Computed values

Calculations on SnAs$_3$ (tin arsenide) (R-3m) with r2SCAN+rVV10 yield a cell volume per atom of 23.8 A^3/atom.

With r2SCAN+rVV10, we obtain for Ba$_2$YAlTe$_5$ (barium yttrium aluminum telluride) (Cmc2$_1$) a cell volume per atom of 35.5 A^3/atom.

Calculations on Ag₂HgSnTe₄ (I4̄2m, #121) with HSE06 yield a cell volume per atom of 34.0 A^3/atom.

Calculations on LaPd2In2 (P21/m) with MS2 yield a cell volume per atom of 22.5 A^3/atom.

Experimentally, FeBiO3 (R3c) has a volume of 12.46 Å³/atom (298 K, diffraction). With r2SCAN+U, we obtain for beta-FeBiO$_3$ (Pnma) a cell volume per atom of 12.0 A^3/atom.

Calculations on CrZr15O32 (P1) with r2SCAN0 yield a cell volume per atom of 10.9 A^3/atom.

Measurements on TiS3 (P21/m) find a volume of 18.12 Å³/atom (293 K, diffraction). With optB86b-vdW, we obtain for TiS3 (P21/m) a cell volume per atom of 18.4 A^3/atom.

With r2SCAN, we obtain for 2H-NbS2 (P63/mmc) (no spin) a cell volume per atom of 20.3 A^3/atom.

Calculations on In$_2$SnO$_5$ (indium tin oxide) (Cmcm) with HSE06 yield a cell volume per atom of 14.1 A^3/atom.

With r2SCAN, we obtain for Ba$_{24}$NiSn$_7$O$_{40}$ (barium nickel tin oxide) (I-4) a cell volume per atom of 18.9 A^3/atom.

Calculations on HoB (holmium boride) (Cmcm) with r2SCAN+D4 yield a cell volume per atom of 17.7 A^3/atom.

With r2SCAN, we obtain for famatinite-type Ga$_3$InP$_4$ a cell volume per atom of 21.5 A^3/atom.

With r2SCAN, we obtain for Ba$_2$GaN (barium gallium nitride) (Cmcm) a cell volume per atom of 28.4 A^3/atom.

Calculations on MgSiSb2 (I-42d) with r2SCAN yield a cell volume per atom of 30.1 A^3/atom.

Calculations on the Ag-Cd-Zn compound Ag$_4$Cd$_3$Zn (P4/mmm) with r2SCAN yield a cell volume per atom of 17.9 A^3/atom.

With r2SCAN+rVV10, we obtain for Na$_2$Sn$_2$Se$_3$ (sodium tin selenide) (P2$_1$/c) a cell volume per atom of 27.1 A^3/atom.

With r2SCAN, we obtain for Ce$_2$RhGe$_3$ (cerium rhodium germanide) (Pmm2) a cell volume per atom of 22.0 A^3/atom.

Calculations on MnSn$_2$Te$_4$ (manganese tin telluride) (R-3m) with r2SCAN+rVV10 yield a cell volume per atom of 29.8 A^3/atom.

With r2SCAN+rVV10, we obtain for Pb3Bi2Te2Se4 (R-3m) a cell volume per atom of 30.8 A^3/atom.

With r2SCANh, we obtain for melilite CoSr$_2$Si$_2$O$_7$ a cell volume per atom of 13.8 A^3/atom.

With r2SCAN, we obtain for Hf2GaSi (P21/m) a cell volume per atom of 17.7 A^3/atom.

With r2SCANh, we obtain for Cu$_{15}$NaP$_{16}$N$_{32}$ (I-4) a cell volume per atom of 9.6 A^3/atom.

With PBEsol, we obtain for Zr$_3$Ti$_2$Si$_3$ (zirconium titanium silicide) (P6$_3$/mcm) a cell volume per atom of 17.1 A^3/atom.

Calculations on BiSbTe (Pnma) with r2SCAN+rVV10 yield a cell volume per atom of 33.1 A^3/atom.

With r2SCAN, we obtain for the Sr-Ni-In compound Sr$_3$Ni$_2$In$_3$ (C2/m) a cell volume per atom of 27.1 A^3/atom.

Calculations on Fe$_2$Ni$_8$Ge (iron nickel germanide) (C2/m) with r2SCAN yield a cell volume per atom of 11.0 A^3/atom.

With r2SCAN, we obtain for the Pr-Cu-Ga compound Pr$_2$CuGa$_7$ (P4mm) a cell volume per atom of 19.3 A^3/atom.

In the lab, MnSiO3 (P-1) shows a volume of 11.60 Å³/atom (diffraction). With r2SCAN+U, we obtain for MnSiO$_3$ (C2/c) a cell volume per atom of 11.6 A^3/atom.

With r2SCAN, we obtain for NaIr$_2$Si$_2$ (sodium iridium silicide) (I4/mmm) a cell volume per atom of 16.3 A^3/atom.

Calculations on the Mn-Ni-Sn compound Mn$_5$Ni$_8$Sn$_3$ (Pm-3m) with r2SCAN yield a cell volume per atom of 13.4 A^3/atom.

Calculations on Sr$_3$Ta$_4$O$_{12}$ (strontium tantalum oxide) (Im-3) with r2SCAN yield a cell volume per atom of 13.4 A^3/atom.

In the lab, Nd2Mo4O15 (P-1) shows a volume of 15.67 Å³/atom (diffraction). With HSE06, we obtain for Nd$_2$Mo$_4$O$_{15}$ (neodymium molybdenum oxide) (P-1) a cell volume per atom of 15.9 A^3/atom.